DFT results

crystal & space group & case & theory & remark & result & experiment \\
\hline
AlAs$_{2}$Ga$_{2}$P & Imm2, No. 44 & ε$_{biax}$ = -0.5% in the (001) plane & DFT-PBE & without LO-TO splitting & highest optical phonon frequency at Γ 406 1/cm & - \\
high-temperature clinoenstatite (MgSiO3) & C2/c & +1.5% biaxial strain in the (001) plane & DFT-PBE & - & length of lattice vector a 10.34 Å; cell parameter along the b axis 8.987 Å; c-axis lattice parameter 5.358 Å; D$_{calc}$ 2.920 g cm⁻³; mean nearest-neighbor separation 1.715 Å; shortest Si–neighbor distance in the first coordination shell 1.612 Å & unstrained MgSiO3 (pyroxene): density = 3.21 g/cm³ (298 K, magnesium end-member) \\
ordered W$_{0.25}$Mo$_{0.75}$N & P$\bar{6}$m2, No. 187 & +2% [1$\bar{1}$00] uniaxial strain & DFT (LDA) & - & volume per atom 9.9 Å3/atom & - \\
spinel cobaltosic oxide & - & under biaxial strain of +4.5% in the (001) plane, other dimensions fixed & DFT-PBE & doubtful & strain energy E$_{s}$ 48.54 meV per atom; mean biaxial stress (tension positive) 17.41 GPa & - \\
ordered Mo$_{0.5}$W$_{0.5}$O$_{3}$ & Amm2, No. 38 & ε$_{biax}$ = +1.6% in the (001) plane & DFT-r2SCAN & - & electron effective mass m* 0.43 m_e & - \\
zinc metasilicate & Ibam, No. 72 & +0.75% [100] uniaxial strain & HSE06@PBE & - & calculated E$_{g}$ 5.44 eV & - \\
SeTe$_{8}$ & C2, No. 5 & - & DFT-PBEsol & - & wavenumber of the lowest-lying optical phonon at the Brillouin zone centre (negative if imaginary) 30.80 1/cm & - \\
C$_{2}$PbSi & P$\bar{4}$m2, No. 115 & cell parameters taken from SnSiC$_{2}$ & DFT-PBE & - & wavenumber of the lowest-lying optical phonon at the Brillouin zone centre (negative if imaginary) 190.9 1/cm; mean clamped-ion dielectric constant 10.50 & - \\
silver antimony disulfide & R3m, No. 160 & - & DFT-r2SCAN & - & volume per atom 25.7 Å3/atom & AgSbS2 (C2/c): volume = 23.17 Å³/atom (diffraction) \\
potassium hexabromoselenate(IV) & Fm$\bar{3}$m, No. 225 & ε = +2% along [111], all other strain components zero & DFT-PBE & doubtful & electron effective mass m* 0.41 m_e & - \\
collapsed tetragonal LaFe2As2 & I4/mmm & - & LAK & - & density of states within about 0.2 eV of the Fermi energy 0.621 states/eV per atom & - \\
tausonite (strontium titanium trioxide) & - & at 20 GPa & rev-vdW-DF2 & - & electron effective mass m* 0.51 m_e & SrTiO3 (Pm-3m): electron mass = 1.5 mₑ (a cyclotron mass, at a low temperature, by quantum oscillations, on electron-doped single crystals) \\